We ran r2SCAN meta-GGA on F5KLiY in P21/c and found that its volume per atom is 14 Å³ per atom. Experimentally, it has a volume of 13.68 Å³/atom (diffraction).
We ran r²SCAN+rVV10 on KSe in P-62m and found that its volume per atom is 34 Å³ per atom.
When CrF3Rb in C2/c is calculated with r²SCAN+U, the volume per atom is 15 Å³ per atom.
We ran vdW-DF3-opt2 on chalcopyrite AgGaS2 in I-42d and found that its volume per atom is 22 Å³ per atom. Experiment gives it a volume of 21.30 Å³/atom (diffraction).
When HgZnPo2 in I-42d is calculated with r²SCAN+rVV10, the volume per atom is 34 Å³ per atom.
We ran r²SCAN+rVV10 on AgCa2Se4Y in Cmmm and found that its volume per atom is 25 Å³ per atom.
When Cl4CsHgLi in P2 is calculated with HSEsol, the volume per atom is 31 Å³ per atom.
When MnGaAs2 in I-42d is calculated with r2SCAN meta-GGA, the volume per atom is 23 Å³ per atom.
We ran r2SCAN meta-GGA on B2O3 in Ccc2 and found that its volume per atom is 11 Å³ per atom. Measurements on B2O3 (P3121) find a volume of 9.05 Å³/atom (diffraction).
When KZr2As2 in I4/mmm is calculated with r2SCAN meta-GGA, the volume per atom is 29 Å³ per atom.
When C14 WBe2 in P63/mmc is calculated with r2SCAN meta-GGA, the volume per atom is 10 Å³ per atom.
When NpCm2Si2 in P4/mbm is calculated with r2SCAN meta-GGA, the volume per atom is 24 Å³ per atom.
When LiRhSiO4 in P4122 is calculated with r2SCAN meta-GGA, the volume per atom is 10 Å³ per atom.
We ran r²SCAN+rVV10 on Na2O8Sb2Ti in C2/m and found that its volume per atom is 13 Å³ per atom.
We ran r²SCAN+rVV10 on Ag2AuCl4 in P-1 and found that its volume per atom is 23 Å³ per atom.
We ran r2SCAN meta-GGA on CoNaO6Pt2 in P63/mcm and found that its volume per atom is 13 Å³ per atom.
When Hf2RhSb3Zr3 in P63/mcm is calculated with r2SCAN meta-GGA, the volume per atom is 21 Å³ per atom.
When AuI2Rb in P6222 is calculated with DFT (PBE), the volume per atom is 86 Å³ per atom.
We ran r²SCAN+rVV10 on Cs2GeHgPo4 in I-42m and found that its volume per atom is 40 Å³ per atom.
When LiNbO3-type O3TiZn in R3c is calculated with r²SCANh, the volume per atom is 10 Å³ per atom.
We ran DFT (PBE) on AgBaGdTe3 in Cmcm and found that its volume per atom is 33 Å³ per atom.
When AlAs2Na3 in Ibam is calculated with r2SCAN meta-GGA, the volume per atom is 24 Å³ per atom.
When AlCuSe4Sn in I-4 is calculated with HSEsol, the volume per atom is 24 Å³ per atom.
We ran DFT (PBE) on Al3Cr2H5O10 in Cm and found that its volume per atom is 8 Å³ per atom.